First-principles data

Q: What does PBEsol give for ScYAl2O6 (P-3m1)?
A: The lattice constant a is 3.330 Å, the lattice constant c is 11.45 Å, the density is 4.286 g/cm³ and the mean distance to the nearest neighbour is 1.921 Å.

Task: estimate the PBE result for rhombohedral ordered InP₀.₂As₀.₈ (R3m) (remark: doubtful: it includes the strain energy of another functional's geometry).
Answer: energy of formation -0.2 eV per atom

Q: What does r2SCAN give for trigonal ordered In₀.₅Al₀.₅N (P3m1)?
A: The calculated band gap is 1.0 eV.
In the lab, In0.5Al0.5N (alloy, wurtzite, P63mc) shows an optical gap of 2.56 eV (film, sputtered on sapphire, degenerate n-type 10^20-10^21 cm-3, Burstein-Moss shifted).

Q: What does LAK give for a sheet of WMoSe4?
A: The electron affinity is 3.6 eV.

Q: What does vdW-DF-cx give for ScB2N3 (Cm)?
A: The volume is 9 Å³ per atom.

Q: What does PBEsol give for antifluorite dimagnesium stannide (Fm3̄m)?
A: The shear modulus (Hill average) is 29.06 GPa, the Young's modulus (Hill average) is 71.58 GPa, the elastic constant C11 is 77.56 GPa, the elastic constant C12 is 27.85 GPa, the elastic constant C44 is 32.27 GPa and the Poisson's ratio (Hill average) is 0.231.
Experimentally, it has a shear modulus of 34.2 GPa (single crystal, isotropic average of measured single-crystal elastic constants), a C11 of 82.4 GPa, a C12 of 20.8 GPa and a C44 of 36.6 GPa (sound velocities).

Q: What does PBEsol give for TiTaNbN3 (Pmm2) (+2% uniaxial strain along [001])?
A: The volume is 10 Å³ per atom.

Q: What does PBEsol give for rhombohedral Sb (R-3m) (+2.4% biaxial strain in the (0001) plane)?
A: The strain normal to the (0001) plane is -2.511 %.

Task: estimate the r2SCAN result for Mo3P (I-42m) (-1.2% biaxial strain in the (001) plane).
Answer: density of states within about 0.4 eV of the Fermi level 0.651 states/eV per atom, energy relative to the unstrained cell 6.067 meV/atom and mean in-plane stress, positive in tension -5.527 GPa

Q: What does LDA give for tetragonal Sn₃S₂Te (I4/mmm)?
A: The energy of formation is -0.4 eV per atom.

Q: What does r2SCAN give for hexagonal ordered Mg₀.₅Zn₀.₅O (P6̄m2)?
A: The calculated smallest direct gap is 2.554 eV.
In the lab, Mg0.5Zn0.5O (alloy, P63mc) shows a band gap of 4.5 eV (film).

Q: What does PBE give for HgZn3S4 (P3m1) (+0.75% biaxial strain in the (0001) plane)?
A: The lowest optical phonon at the zone centre (negative if imaginary) is 32.13 cm⁻¹.

Q: What does PBE+D3(BJ) give for Mo4S3 (R-3m) (on the lattice of Mo4Se3)?
A: The density of states within about 0.2 eV of the Fermi level is 0.568 states/eV per atom.

Task: estimate the GFN1-xTB (tight binding) result for Pt5Se4 (P21/c) (-4.5% biaxial strain in the (001) plane).
Answer: density of states within about 0.4 eV of the Fermi level 0.395 states/eV per atom, energy relative to the unstrained cell 48.24 meV/atom and mean in-plane stress, positive in tension -9.447 GPa

Q: What does r2SCAN give for tetragonal CuIn₄ (I4/mmm)?
A: The lattice constant a is 3.130 Å, the lattice constant c is 23.03 Å, the density is 7.699 g/cm³ and the mean distance to the nearest neighbour is 2.945 Å.

Task: estimate the PBE result for tetragonal CdPb₄Se₅ (I4̄m2) (remark: doubtful).
Answer: hole mass (harmonic mean over directions) 0.632 m_e

Task: estimate the r2SCAN result for monoclinic Ti₄AlSiC₂ (Pm) (at 20 gigapascals).
Answer: density of states within about 0.2 eV of the Fermi level 0.346 states/eV per atom

Q: What does PET-MAD-S 1.6+D3(BJ) (machine-learned potential) give for B1 lithium hydride (under uniaxial strain of -2% in the [111] direction)?
A: The energy relative to the unstrained cell is 1.082 meV/atom and the uniaxial stress, positive in tension is -2.256 GPa.

Task: estimate the r2SCAN result for tetragonal Sc₂AsPO₈ (I4̄m2).
Answer: mean electron mass 0.89 electron masses

Task: estimate the PBEsol result for orthorhombic Hf₃GeO₈ (Pmm2) (at 6 gigapascals).
Answer: lattice constant a 3.462 Å, lattice constant b 6.961 Å, lattice constant c 5.167 Å, density 9.816 g/cm³, mean distance to the nearest neighbour 1.944 Å and shortest distance from Ge to its first shell of neighbours 1.833 Å

Q: What does PBE+D3(BJ) give for hexagonal SnWS₄ (P6̄m2) (at 1 gigapascals)?
A: The volume is 19 Å³ per atom.

Task: estimate the PBE0@PBE result for tetragonal NaLaHfSnO₆ (I4̄) (under uniaxial strain of -1.6% in the [110] direction).
Answer: calculated band gap 7.0 eV

Task: estimate the PBEsol result for matlockite (PbFCl) (under uniaxial strain of -4.5% in the [001] direction).
Answer: static permittivity 39

Q: What does PBEsol give for tetragonal CoRhAl₂ (P4/mmm)?
A: The density of states within about 0.2 eV of the Fermi level is 0.368 states/eV per atom, the mean Fermi velocity is 3.447 10⁵ m/s, the spin polarisation near the Fermi level is 18.73 % and the largest spin moment on one atom is 0.206 μB.